tetragonal K<sub>2</sub>CaZr(C<sub>2</sub>O<sub>4</sub>)<sub>4</sub>·8H<sub>2</sub>O in I-4 | r2SCAN | calculated E<sub>g</sub>: 3.60 eV
InGaN2 in Pna21 | HSE06 | calculated E<sub>g</sub>: 1.72 eV [experiment: In0.5Ga0.5N (alloy, wurtzite, P63mc): band gap 1.75 eV (film, 295 K, optical absorption)]
hexagonal manganese antimonide, (10-10) surface plane | r2SCAN | surface energy: 0.77 J/m^2
tetragonal Cu<sub>2</sub>O<sub>3</sub>Zr in I4/mmm | r2SCAN | E<sub>form</sub>: -1.85 eV per atom
rhombohedral Ag<sub>4</sub>O<sub>12</sub>Sb<sub>3</sub>Ta in R3m, (10-11) surface plane | r2SCAN | surface energy: 1.09 J/m^2
monoclinic O<sub>6</sub>SiSn<sub>2</sub> in P2<sub>1</sub> | r2SCAN+rVV10 | cell volume per atom: 11.9 Å^3/atom
rhombohedral B<sub>3</sub>HoO<sub>6</sub> in R-3 | r2SCAN+rVV10 | shear elastic modulus: 12 GPa | Young's modulus: 32 GPa
Ni8Sn in I4/mmm, (411) surface | PBEsol | surface energy: 2.15 J/m^2
monoclinic Cd<sub>3</sub>Pr<sub>2</sub>Sb<sub>4</sub> in C2/c | r2SCAN+rVV10 (remark: 4f moments left out) | magnetization M: 0.00 μB per atom
triclinic MoNi<sub>2</sub>O<sub>6</sub> in P1 | r2SCAN+U | calculated E<sub>g</sub>: 0.39 eV
CaCu5-type Cu<sub>5</sub>Y | r2SCAN | crystal density: 7.74 g cm⁻³ | E<sub>coh</sub>: 4.13 eV per atom | density of states at the Fermi level: 0.467 per eV per atom
monoclinic F<sub>7</sub>FeSe in C2/c | r2SCAN+U+rVV10 | cell volume per atom: 14.5 Å^3/atom
monoclinic AgC<sub>3</sub>Zn<sub>5</sub> in Pc | r2SCAN | magnetization M: 0.00 μB per atom
tetragonal Ba<sub>2</sub>HfNb<sub>4</sub>O<sub>9</sub> in P4/mmm, double counting: following, bands: r2scan, kelvin: 600 | r2SCAN+DMFT at 600 K | relative DMFT spectral weight of the magnetic ions at the poorer gap edge (taken as 0 for no gap or a gap set by a wide band): 0.00 %
MgGeAs2 in Pna21 | r2SCAN+rVV10 | crystal density: 4.18 g cm⁻³ | E<sub>coh</sub>: 3.34 eV per atom
InAl(BO3)2 in R-3 | r2SCAN | cell volume per atom: 9.1 Å^3/atom